At the LAK level, rhombohedral BaPbOS [R3m, no. 160] shows a calculated VBM–CBM gap of 2.6 eV. At the GW (G0W0 from LDA) level, trigonal CdZn2Te3 [P3m1, no. 156] shows a calculated VBM–CBM gap of 1.7 eV. According to r2SCANh, tetragonal Rb5Cl4I [P4/mmm, no. 123] (under 1 GPa) has a calculated VBM–CBM gap of 5.2 eV. At the DFT (LDA) level, monoclinic YSc4GaN6 [Cm, no. 8] shows a calculated VBM–CBM gap of 0.2 eV. According to LAK, orthorhombic InGaAsSb [Pmm2, no. 25] (biaxially strained by +1.5% in the (001) plane) has a calculated VBM–CBM gap of 0.0 eV. At the DFT (PBE) level, cubic rubidium cadmium trifluoride [Pm-3m, no. 221] (biaxially strained by -1.5% in the (110) plane) shows a calculated VBM–CBM gap of 3.1 eV. Experiment gives unstrained ZrOs2 (C14, P63/mmc) a band gap of 0 eV (a metal, no gap). According to LAK, ZrOs2 [P63/mmc] (+1.2% biaxial strain in the (0001) plane) has a calculated VBM–CBM gap of 0.0 eV. At the PBE0 level, tetragonal Sr2HfSnO6 [P4/mcc, no. 124] shows a calculated VBM–CBM gap of 6.1 eV. Experimentally, unstrained RuAl (Pm-3m) has a band gap of 0 eV (metallic, no gap). According to DFT (LDA), CsCl-type ruthenium monoaluminide (+2.4% [001] uniaxial strain) has a calculated VBM–CBM gap of 0.0 eV. According to DFT (r2SCAN), Al3InN4 [P-43m] (P-42m order) has a calculated VBM–CBM gap of 3.0 eV. At the DFT (PBEsol) level, SrCa3Si8 [C222] (-3.6% uniaxial strain along [010]) shows a calculated VBM–CBM gap of 0.0 eV. At the HSE06@PBE level, trigonal In4Te2SeS [P3m1, no. 156] (biaxially strained by +3% in the (0001) plane) (remark: doubtful: the step to a band edge, which was taken from another method's bands, may not hold here) shows a calculated VBM–CBM gap of 0.0 eV. Experiment gives unstrained ZnSe0.5Te0.5 (alloy, F-43m) a band gap of 2.12 eV. At the DFT (PBEsol) level, monoclinic Zn2SeTe [P2, no. 3] (biaxially strained by -1.2% in the (100) plane) shows a calculated VBM–CBM gap of 0.4 eV. At the DFT (PBE) level, BaMnSb2 [I4/mmm] (at 0.5 GPa) shows a calculated VBM–CBM gap of 0.0 eV. At the HSE06@PBE level, GeSi3O8 [C2] (on the lattice of SnSi3O8) shows a calculated VBM–CBM gap of 6.7 eV. As measured, HgTe (phase not stated) has a band gap of 0.0 eV (zero-gap material). According to hybrid DFT (HSE06), rock-salt HgTe [Fm-3m] (started as P3121) (remark: doubtful: the cell's symmetry or starting geometry may have kept it from a lower structure) has a calculated VBM–CBM gap of 0.0 eV.